Q: What does r²SCAN give for α-titanium silicon carbide?
A: The intrinsic resistivity at 300 K is 19.0 μΩ·cm.
Experiment gives Ti3SiC2 (P63/mmc) a resistivity of 22.2 μΩ cm (312 MAX phase, ceramic, 298 K).

Q: What does GGA-PBEsol give for tetragonal LaCrAsO (space group P4/nmm)?
A: The intrinsic resistivity at 300 K is 91.0 μΩ·cm.
In experiments on it, the resistivity is 3800 μΩ cm (polycrystal, 300 K, four-probe).

Task: estimate the r²SCAN result for tetragonal erbium rhodium silicide (ErRh2Si2) (space group I4/mmm).
Answer: intrinsic resistivity at 300 K 18.0 μΩ·cm

Task: estimate the PBEsol + SOC result for orthorhombic intermetallic HfZnGaAl (space group Pmmm).
Answer: intrinsic resistivity at 300 K 7.4 μΩ·cm

Q: What does GGA-PBEsol give for CoNi7 (space group Fm-3m)?
A: The intrinsic resistivity at 300 K is 2.0 μΩ·cm.

Q: What does r²SCAN give for hexagonal intermetallic SmPtSn (space group P-62m)?
A: The intrinsic resistivity at 300 K is 36.0 μΩ·cm.

Task: estimate the r²SCAN result for tetragonal yttrium iridium silicide (YIrSi3) (space group I4mm).
Answer: intrinsic resistivity at 300 K 25.0 μΩ·cm

Q: What does r²SCAN give for tetragonal intermetallic Pd5Au2In (space group I4/mmm)?
A: The intrinsic resistivity at 300 K is 8.3 μΩ·cm.

Task: estimate the r²SCAN result for orthorhombic intermetallic Ca4PtZn3 (space group Pmm2).
Answer: intrinsic resistivity at 300 K 29.0 μΩ·cm

Task: estimate the r²SCAN result for orthorhombic hafnium titanium nitride (HfTi2N) (space group Cmmm).
Answer: intrinsic resistivity at 300 K 21.0 μΩ·cm

Task: estimate the PBEsol + SOC result for tetragonal intermetallic SrPdSn3 (space group I4mm).
Answer: intrinsic resistivity at 300 K 24.0 μΩ·cm

Q: What does r²SCAN give for CaC6 (space group R-3m)?
A: The intrinsic resistivity at 300 K is 18.0 μΩ·cm.
In the lab, it shows a resistivity of 46 μΩ cm (in the basal plane, 300 K, dc four-probe).

Q: What does PBEsol + SOC give for trigonal indium telluride (In2Te) (space group P-3m1)?
A: The intrinsic resistivity at 300 K is 27.0 μΩ·cm.

Q: What does r²SCAN give for rhombohedral Ge5Te6 (space group R-3m)?
A: The intrinsic resistivity at 300 K is 110.0 μΩ·cm.

Q: What does r²SCAN give for rhombohedral intermetallic ZrTi2Ni9 (space group R-3m)?
A: The intrinsic resistivity at 300 K is 22.0 μΩ·cm.

Task: estimate the r²SCAN result for tetragonal potassium copper selenide (KCu4Se3) (space group P4/mmm).
Answer: intrinsic resistivity at 300 K 82.0 μΩ·cm
In the lab, it shows a resistivity of 180 μΩ cm (single crystal, 300 K, dc four-probe).